Benchmark for EuMgSi (Pnma)

Net moment
- experiment: 2.3 μB (saturation moment per atom, powder, 3 K, vibrating sample magnetometry)
- calculated, PBE+U: 0 μB/atom
- calculated, DFT (PBE): 2.333 μB/atom
- calculated, DFT (r2SCAN): 2.333 μB/atom